HSE predicts that tetragonal ScZrSi$_2$P$_2$ (No. 99) (keeping the ScZrSi$_2$As$_2$ lattice) (remark: without LO-TO splitting) has a highest zone-center phonon of 312 cm-1. HSE gives tetragonal SrFePtP$_2$ (No. 119) a formation energy of -0.56 eV/atom. r2SCAN-L predicts that MgS (R3m) has a volume of 22.2 Å³/atom. Experiment gives MgS (Fm-3m) a volume of 17.61 Å³/atom (diffraction). r2SCAN+D3(BJ) gives Zr2Sn3S7Se3 (P3m1) a volume of 23.7 Å³/atom. HSE gives monoclinic Fe$_8$Co$_3$Ni (No. 12) a density of states within about 0.4 eV of the Fermi level of 0.273 states/eV per atom, a spin polarisation near the Fermi level of -15.93 % and a largest spin moment on one atom of 3.254 μB. rVV10 predicts that GeTe (Pnma) has a density of 5.706 g/cm³, a mean distance to the nearest neighbour of 2.894 Å, a lattice constant a of 12.31 Å, a lattice constant b of 4.282 Å, a lattice constant c of 4.419 Å and a shortest distance from Ge to another atom of 2.894 Å. In the lab, GeTe (R3m) shows a density of 6.19 g/cm³ (298 K). r²SCAN gives cubic BN (No. 216) (biaxially strained by +2.4% in the (110) plane) a volume of 6.2 Å³/atom. When unstrained BN (F-43m) is measured, the volume is 5.91 Å³/atom (diffraction). HLE16 predicts that monoclinic Cs$_3$KAg$_2$As$_2$ (No. 6) has an electron effective mass of 0.40 m_e. r²SCAN gives monoclinic Ba$_2$In$_2$O$_5$ (No. 14) a volume of 22.8 Å³/atom. Experimentally, Ba2In2O5 (Ima2) has a volume of 16.97 Å³/atom (diffraction). HSE03 gives zinc-blende Si$_{0.5}$Ge$_{0.5}$ a computed band gap of 0.97 eV. As measured, Si0.5Ge0.5 (alloy, amorphous) has an optical gap of 1.45 eV (film, hydrogenated a-Si,Ge:H, about 50 at.% Ge, glow discharge, Tauc plot). r²SCAN predicts that RbCdSbBr5Cl (P1) has a formation energy of -1.26 eV/atom. HSE predicts that orthorhombic InAl$_3$PAs$_3$ (No. 25) (-3% strain along [010], no Poisson relaxation) has a computed band gap of 1.70 eV.